First-principles data

When HfSiC2 [Pmn21] is calculated with GGA-PBEsol, the wavenumber of the lowest-lying optical phonon at the Brillouin zone centre (negative if imaginary) is 124.5 cm-1. When 2H-germanium (+1% uniaxial strain along [1-100]) is calculated with optB88-vdW, the wavenumber of the lowest-lying optical phonon at the Brillouin zone centre (negative if imaginary) is 48.51 cm-1. In the lab, GaAl2N3 (alloy, P63mc) shows a band gap of 4.87 eV (film, optical transmittance and reflectance). We ran PBEsol+D3 on GaAl2N3 [P31m] and found that its calculated band gap Eg is 3.40 eV. We ran r²SCAN on ordered Hf0.5Zr0.5RuAs [P-4m2] and found that its DOS within ~0.2 eV of EF is 1.112 states/eV per atom. When Ba4Sb3AsO14 [C2/m] is calculated with DD-RSH-CAM, the calculated band gap Eg is 4.13 eV. We ran r²SCAN on Mg2NiN2 [C2/m] and found that its density is 3.741 g/cm³, its mean nearest-neighbour (NN) spacing is 1.923 Å, its a is 10.41 Å, its b lattice parameter is 4.103 Å, its c is 6.679 Å and its conventional unit cell angle β is 122.7 deg. We ran GGA-PBEsol on Rb4H2ClBr [P2/m] (at 6 GPa) and found that its calculated band gap Eg is 3.43 eV. As measured, unstrained TiO2 (brookite, Pbca) has a band gap of 3.1 eV. We ran HSE on brookite TiO2 [Pbca] (+1.6% uniaxial strain along [001]) and found that its calculated direct band gap is 3.894 eV. When CaYPt2 [Amm2] is calculated with LDA, the DOS within ~0.2 eV of EF is 0.440 states/eV per atom, the average electron speed at the Fermi level is 5.186 10⁵ m/s, the ħω_p (directional average) is 4.146 eV and the directionally averaged resistivity–mean free path product is 17.48 10⁻¹⁶ Ω m². When BeCdSn2Sb4 [I-4] is calculated with r²SCAN, the wavenumber of the lowest-lying optical phonon at the Brillouin zone centre (negative if imaginary) is 48.09 cm-1. When magnesium telluride [R3m] (at 0.5 GPa) is calculated with r²SCAN, the wavenumber of the lowest-lying optical phonon at the Brillouin zone centre (negative if imaginary) is 36.81 cm-1, the directionally averaged lattice thermal conductivity κL at room temperature is 12.97 W/m-K, the lattice thermal conductivity κ⊥ (normal to c) at room temperature is 12.95 W/m-K, the lattice thermal conductivity κL along c at room temperature is 13.01 W/m-K and the Tr(κL)/3 at room temperature with zero isotopic mass variance is 13.61 W/m-K. When SnGeSTe [Pm] is calculated with GGA-PBEsol, the enthalpy of formation is -0.19 eV per atom.